{"formula": "AlGaO3", "sg": "R3c", "xc": "WC", "calculated bandgap energy [eV]": 3.87, "experiment": "AlGaO3 (alloy, R-3c): band gap = 6.45 eV (film, XPS energy-loss onset)"}
{"formula": "CdCuV2O7", "sg": "C2", "xc": "PBEsol", "remark": "doubtful: the run may have ended in a false, metastable or unconverged electronic or spin state", "largest local spin magnetic moment μ_spin [μB]": 0.000}
{"formula": "ordered Hf0.5Zr0.5", "sg": "Pm-3m", "xc": "PBEsol", "DOS within ~0.2 eV of EF [states/eV per atom]": 1.694, "average Fermi velocity [10⁵ m/s]": 4.032, "relative energy vs. the P-6m2 polymorph [meV per atom]": 115.2}
{"formula": "Al4AsP3", "sg": "P-43m", "xc": "PBEsol", "cell volume per atom [A^3/atom]": 21.0}
{"formula": "FeNi", "sg": "Pm-3m", "xc": "PBEsol", "cell volume per atom [A^3/atom]": 11.1, "experiment": "FeNi (P4/mmm): volume = 11.49 Å³/atom (diffraction)"}
{"formula": "LaPd2Ge2", "sg": "I4/mmm", "xc": "LDA", "ΔHf [eV/atom]": -0.89}
{"formula": "14H-SiC", "xc": "PBE", "ΔHf [eV/atom]": -0.24, "experiment": "SiC (β, cubic, F-43m): formation enthalpy = -65.3 kJ/mol (298 K)"}
{"formula": "Co4GePb", "sg": "P-6m2", "xc": "PBE", "crystal density [g cm⁻³]": 10.63, "average distance from each atom to its closest neighbor [angstrom]": 2.424, "a-axis length [angstrom]": 4.239, "c-axis length [angstrom]": 5.174, "mean bond length between the Pb site and its 11 nearest neighbours [angstrom]": 2.676}
{"formula": "InGaAl2P4", "sg": "Cm", "case": "-1.5% (001) biaxial strain", "xc": "PBEsol", "cell volume per atom [A^3/atom]": 21.1}
{"formula": "CuZnAlAs2", "sg": "Pmmm", "xc": "PBE", "ΔHf [eV/atom]": 0.15}
{"formula": "MgZn5STe5", "sg": "P3m1", "xc": "rev-vdW-DF2", "orientationally averaged effective hole mass (harmonic average) [m₀]": 0.246}
{"formula": "HfTiC", "sg": "R3m", "case": "+0.5% (10-10) biaxial strain", "xc": "PBEsol", "cell volume per atom [A^3/atom]": 14.5}
{"formula": "ordered GeS1.5Te0.5", "sg": "P3m1", "xc": "PBE+D3(BJ)", "ΔHf [eV/atom]": -0.25}
{"formula": "Hf2ZrNbO8", "sg": "Pmm2", "xc": "MACE-MPA-0 (machine-learned potential)", "ΔHf [eV/atom]": -3.34}
{"formula": "BaTi3O6", "sg": "P4/mmm", "xc": "PBEsol", "cell volume per atom [A^3/atom]": 11.7}
{"formula": "HfTiO4", "sg": "C2/m", "xc": "r2SCAN", "cell volume per atom [A^3/atom]": 13.1}
{"formula": "MnFe2Pt2Co7", "sg": "Pmm2", "xc": "r2SCAN", "magnetization M [μB/atom]": 1.93}
{"formula": "TiMoN", "sg": "Imma", "case": "-0.5% uniaxial strain parallel to [010]", "xc": "PBEsol", "DOS within ~0.2 eV of EF [states/eV per atom]": 0.609, "E(ε) − E(0) [meV per atom]": 0.428, "uniaxial stress (+ tensile, − compressive) [GPa]": -2.124}
{"formula": "CrFe2CoNi8", "sg": "P4/mmm", "xc": "PBE", "ΔHf [eV/atom]": -0.04}
{"formula": "B3 BeTe", "xc": "PET-MAD-S 1.6 (machine-learned potential)", "cell volume per atom [A^3/atom]": 22.7}
{"formula": "Sc2GaAl3N6", "sg": "Cm", "xc": "PBEsol", "cell volume per atom [A^3/atom]": 11.7}
{"formula": "GeC5", "sg": "P3m1", "xc": "PET-OMat-S (machine-learned potential)", "cell volume per atom [A^3/atom]": 7.7}
{"formula": "ordered HgS0.5Se0.5", "sg": "P-4m2", "case": "uniaxially strained by +1% along [001], zero transverse strain", "xc": "PBEsol", "E(ε) − E(0) [meV per atom]": 0.512, "uniaxial stress (+ tensile, − compressive) [GPa]": 0.652}
{"formula": "W2Mo2S5Se3", "sg": "Pm", "case": "+1.2% uniaxial strain parallel to [100]", "xc": "LDA", "calculated smallest valence-to-conduction band gap at the same k-point [eV]": 1.271}